DFT results

* RuNiSi in F4̄3m, no. 216, constrained to the CoNiSi lattice: WC net magnetic moment 0.00 μB per atom
* Fe₅Pt₃Ni₂ in P4/mmm, no. 123, at 10 GPa: GGA-PBE net magnetic moment 1.56 μB per atom
* alpha-cobalt metal in P6₃/mmc, no. 194, ε_biax = +3.6% in the (0001) plane: GGA-PBEsol net magnetic moment 1.60 μB per atom [measured: unstrained Co (P63/mmc): saturation moment per atom = 1.7 μB (0 K)]
* HfCrN in Cmmm, no. 65, +3.38% shear, axes [100] and [001]: r²SCAN net magnetic moment 0.56 μB per atom
* CrAu₄ in I4/m, no. 87, FM spin arrangement: rSCAN net magnetic moment 0.83 μB per atom
* molybdenum(III) bromide in P6₃/mcm, no. 193: DFT-LDA net magnetic moment 0.54 μB per atom
* GdRuC₄ in Pbam, no. 55: PBE+U net magnetic moment 1.18 μB per atom
* ZnFePBr, free-standing 2D crystal: GGA-PBE (remark: not the ground state) net magnetic moment 0.71 μB per atom
* chromic bromide in R3̄, no. 148: r²SCAN+rVV10 net magnetic moment 0.75 μB per atom [measured: saturation moment per atom = 0.7125 μB (single crystal, 2 K, magnetometry)]
* NaEuGa₆ in P4/mmm, no. 123: GGA-PBE net magnetic moment 0.86 μB per atom
* CrMn₃O₆ in R3, no. 146: BLYP net magnetic moment 0.30 μB per atom
* VGe3 in Pm-3n: GGA-PBEsol net magnetic moment 0.38 μB per atom
* Ni₂Sb₃O₇ in Cmc2₁, no. 36: PBE+U net magnetic moment 0.00 μB per atom
* W₃ReS₄Se₄ in P6̄m2, no. 187: DFT-LDA net magnetic moment 0.02 μB per atom
* Ti2MnFe in P4/mmm, +2.25% biaxial strain in the (001) plane: PBE+D2 net magnetic moment 0.15 μB per atom
* sodium ferrite in R3̄m, no. 166, FM spin arrangement: DFT-LDA net magnetic moment 0.25 μB per atom
* Fe₄Co₃ in R3, no. 146, at 10 GPa: LAK net magnetic moment 2.33 μB per atom
* La4AgCrO8 in Cmmm: PBE+U net magnetic moment 0.00 μB per atom
* Mg₂NiCu in P6₃mc, no. 186: GGA-PBE net magnetic moment 0.00 μB per atom
* MnPtNi6 in P4/mmm, at 10 GPa: DFT-LDA net magnetic moment 0.76 μB per atom
* FeCoPdNi in Pmmm, no. 47, uniaxial strain ε = -3% along [100]: GGA-PBE net magnetic moment 1.38 μB per atom [measured: unstrained Fe0.25Co0.25Ni0.25Pd0.25 (alloy, Fm-3m): saturation moment per atom = 1.478 μB (magnetization isotherm at 50 K)]
* Mo₃Co in P4/mmm, no. 123: r²SCAN net magnetic moment 0.62 μB per atom
* silver chromium disulfide in R3m, no. 160, ε_biax = +2% in the (0001) plane: r²SCAN net magnetic moment 0.75 μB per atom
* Li₂Mn₃B₂ in Pbam, no. 55: GGA-PBE net magnetic moment 0.86 μB per atom
* Zn2FeSi in Fm-3m, on the lattice of Co2FeSi: r²SCAN net magnetic moment 0.45 μB per atom
* MnP-type FeP in Pnma: WC net magnetic moment 0.00 μB per atom
* manganese nickel nitride in P4̄m2, no. 115: GGA-PBEsol net magnetic moment 0.00 μB per atom
* Fe₅Ni in Cmmm, no. 65, at 7.5 GPa: LDA (VWN) net magnetic moment 1.98 μB per atom
* FeNiB in Ima2: WC net magnetic moment 0.68 μB per atom
* AuMn in Pm3̄m, no. 221: PW91 (remark: not the ground state) net magnetic moment 2.03 μB per atom
* rutile iron difluoride, +1% strain along [001], no Poisson relaxation: r²SCAN0 net magnetic moment 0.00 μB per atom [measured: FeF2 (amorphous): saturation moment per atom = 1.3 μB (film, approximate; saturated at high field, below 21 K, magnetization)]
* vanadium(IV) selenide, free-standing 2D crystal, constrained to the MoSe₂ lattice: HSE net magnetic moment 0.33 μB per atom